Crystal; Symmetry; Method; V/N [Å³/atom]; measured
Nb; #229; r²SCAN; 18.0; volume = 17.98 Å³/atom (diffraction)